crystal	symmetry	method	result	experiment
BaPtH6	R-3m, no. 166	r2SCAN meta-GGA	volumetric mass density 5.79 g/cm^3; energy relative to the most stable decomposition products 75 meV atom⁻¹; cohesive energy 3.19 eV per atom	-
Rb3Mg2HgBi3	Pmmn, no. 59	r2SCAN+rVV10	average volume per atom 35 Å³/atom	-
T-YTaO4	I41/a	r2SCANh	calculated smallest direct gap 6.16 eV; calculated E_gap with SO coupling 5.87 eV; volumetric mass density 7.54 g/cm^3; energy relative to the most stable decomposition products 17 meV atom⁻¹	YTaO4 (C2/c): optical gap = 5.0 eV (single crystal, absorption edge from Tauc plots of polarized transmittance); YTaO4 (P2/c): optical gap = 5.1 eV (at an unstated temperature, from absorption and luminescence, on a powder); YTaO4 (phase not stated): density = 7.5 g/cm³ (Nb-activated phosphor)
La2NiCoO6	R-3, no. 148	r2SCAN+U	volumetric mass density 7.13 g/cm^3; energy relative to the most stable decomposition products -12 meV atom⁻¹	-
Ba3Cd2Sb2Te2	R-3m, no. 166	r2SCAN+rVV10	energy relative to the most stable decomposition products 5 meV atom⁻¹	-
L10 Ni2FeGa	I4/mmm	r2SCAN meta-GGA	volumetric mass density 8.65 g/cm^3; energy relative to the most stable decomposition products 24 meV atom⁻¹; cohesive energy 4.44 eV per atom; electronic DOS g(E_F) 1.09 per eV per atom	-
CdIn2SeS3	Imm2, no. 44	r2SCAN meta-GGA	volumetric mass density 5.10 g/cm^3; energy relative to the most stable decomposition products 13 meV atom⁻¹; cohesive energy 3.25 eV per atom	-
BaTcO3	Pm-3m, no. 221	r2SCAN meta-GGA	highest magnetic moment on any atom 1.49 Bohr magnetons; saturation magnetization 0.00 T; ferromagnetic stabilization energy relative to the lowest competing magnetic order -413 meV per magnetic atom	-
IrTeI	P3m1, no. 156	HSE06 hybrid DFT	calculated smallest direct gap 1.58 eV	-
K8GdBi	P4/nmm, no. 129	r2SCAN meta-GGA	highest magnetic moment on any atom 7.18 Bohr magnetons; saturation magnetization 0.13 T; abs(P(E_F)) 11 %	-
Ba4Fe4O9	Pmmm, no. 47	r2SCAN+U	volumetric mass density 5.88 g/cm^3; electronic DOS g(E_F) 0.04 per eV per atom	-
Li3NiO4	P4_12_12, no. 92	r2SCAN+U	calculated bandgap energy 0.8 eV	-